Fr6Te2BrCl (P4mm) by r2SCAN+rVV10 → volume 52 Å³ per atom
sodium lanthanum oxide (I41/amd) by r2SCAN+rVV10 → volume 16 Å³ per atom
Cs3KO (P63/mmc) by DFT-PBE → volume 66 Å³ per atom
Pb6As2S11 (P-3) by r2SCAN+rVV10 → volume 29 Å³ per atom
(NO2)CoNF4 (P-1) by r2SCAN+U+rVV10 → volume 13 Å³ per atom
Ca2PN3 (Cmc21) by DFT-PBE → volume 14 Å³ per atom
RbHg2F6 (Fm-3m) by DFT-r2SCAN → volume 19 Å³ per atom
AlB2-type titanium diboride by r2SCAN+rVV10 → volume 8 Å³ per atom; vs experiment: volume 8.59 Å³/atom (diffraction)
Tm3GeO (Pm-3m) by DFT-PBE → volume 19 Å³ per atom
Th2CI2 (P-3m1) by r2SCAN+rVV10 → volume 29 Å³ per atom
V2B2O5 (P-1) by r2SCAN+U → volume 10 Å³ per atom
MoBe2C2 (P63/mmc) by DFT-PBE → volume 8 Å³ per atom
Y2Ir6P (R-3m) by DFT-r2SCAN → volume 17 Å³ per atom
LiLuI2Br2 (P2/c) by r2SCAN+rVV10 → volume 33 Å³ per atom
vanadyl arsenate (P1) by r2SCAN+U → volume 13 Å³ per atom; vs experiment: VO(AsO4) (P21/c): volume 11.92 Å³/atom (298 K, diffraction)
La2NiFeO6 (R-3) by DFT-r2SCAN → volume 12 Å³ per atom
KFePdF6 (Imma) by r2SCAN+U → volume 16 Å³ per atom
SrCaF4 (R-3m) by DFT-r2SCAN → volume 15 Å³ per atom
BaCoOS (Cmcm) by r2SCAN+rVV10 → volume 19 Å³ per atom
MgAu2F8 (P-1) by DFT-r2SCAN → volume 15 Å³ per atom; vs experiment: MgAu2F8 (P21/c): volume 14.02 Å³/atom (diffraction)
TiMn2Ge2 (I4/mmm) by DFT-r2SCAN → volume 15 Å³ per atom
RbRuOF4 (C2/m) by r2SCAN+rVV10 → volume 14 Å³ per atom
NaMg3AlS5 (Cm) by r2SCAN+rVV10 → volume 17 Å³ per atom
Co3F8 (P2) by r2SCAN+U → volume 12 Å³ per atom